Computed values

We ran HSE12s on KInSe (Cmcm) (fixed KAuSe cell) (remark: without LO-TO splitting) and found that its highest-frequency Γ mode without LO–TO splitting is 222 cm⁻¹.
When ZnCdSSe (Cm) (at 1 GPa) is calculated with DFT (PBEsol), the volume per atom is 23.1 Å3/atom.
When AuInSTe (Cc) is calculated with WC (remark: doubtful: it includes the strain energy of another functional's geometry), the heat of formation is -0.23 eV/atom.
When ZrPdNiSi2 (I-4m2) is calculated with DFT (PBEsol), the volume per atom is 14.5 Å3/atom.
When Sr3Ca3SnS8 (R-3m) is calculated with DFT (PBEsol), the volume per atom is 25.5 Å3/atom.
We ran BEEF-vdW on La2Ni8SiGe (Immm) and found that its volume per atom is 14.9 Å3/atom.
We ran HISS+SOC on scandium niobate (P2/c) (fixed AlNbO4 cell) and found that its calculated VBM–CBM gap is 5.75 eV. Experiment gives ScNbO4 (P2/c) an optical gap of 4.8 eV (from a fit with excitons, not a Tauc plot, at room temperature, by diffuse reflectance, on a powder).
We ran SevenNet-0 (machine-learned potential) on RbAsS2 (Cc) (+1% biaxial strain in the (010) plane) and found that its volume per atom is 35.4 Å3/atom.
When SrMg3SnN4 (Cm) ((001) biaxial strain, ε = +2.25%) is calculated with DFT (PBEsol), the energy difference ΔE with respect to the unstrained lattice is 5.790 meV per atom and the mean in-plane normal stress in the tension-positive convention is 2.771 GPa.
When LuOH (R-3m) is calculated with DFT (PBEsol), the frequency of the lowest Γ-point optical mode (negative values denote imaginary frequencies) is 93.94 cm⁻¹, the relative permittivity εr (electronic contribution, averaged over directions) is 5.130, the isotropically averaged refractive index n(λ → ∞) is 2.265 and the signed birefringence (nε − nω) is -0.091.
We ran PET-OMat-S (machine-learned potential) on InGaAl4P2Sb4 (Cm) and found that its heat of formation is -0.23 eV/atom.
We ran DFT (r2SCAN) on lithium orthotantalate (C2/m) and found that its avg. distance from Li to its 6 NNs is 2.152 angstrom.
We ran DFT (PBEsol) on wurtzite aluminum phosphide (P6_3mc) and found that its frequency of the lowest Γ-point optical mode (negative values denote imaginary frequencies) is 97.85 cm⁻¹, its lattice thermal conductivity at 300 K, averaged over x, y and z is 74.07 W/(m·K), its lattice contribution to the thermal conductivity normal to the c axis at 300 K is 74.72 W/(m·K), its lattice contribution to the c-axis thermal conductivity at 300 K is 72.78 W/(m·K) and its directionally averaged lattice thermal conductivity at 300 K without isotope scattering is 74.07 W/(m·K). Experiment gives AlP (F-43m) a thermal conductivity of 0.9 W/(cm K) (300 K). Experiment gives AlP (cubic, F-43m) a thermal conductivity of 92 W/(m K). Experiment gives AlP (zincblende, F-43m) a thermal conductivity of 90 W/(m K) (298 K).
We ran DFT (LDA) on InGaB2P3Sb (Cm) and found that its heat of formation is 0.00 eV/atom.
When CsAg2ScP2O8 (P-3m1) is calculated with DFT (PBEsol), the electron effective mass is 0.45 m_e.
We ran hybrid DFT (HSE06) on Hf4AgCu (P4/mmm) and found that its density of electronic states g(E) within roughly 0.2 eV on either side of the Fermi level is 0.374 states/eV per atom, its Voigt–Reuss–Hill shear modulus is 58.41 GPa, its isotropic Young's modulus in the Voigt–Reuss–Hill (VRH) scheme is 150.0 GPa, its second-order elastic constant C11 is 201.5 GPa, its second-order elastic constant C12 is 64.47 GPa and its second-order elastic constant C13 is 88.36 GPa.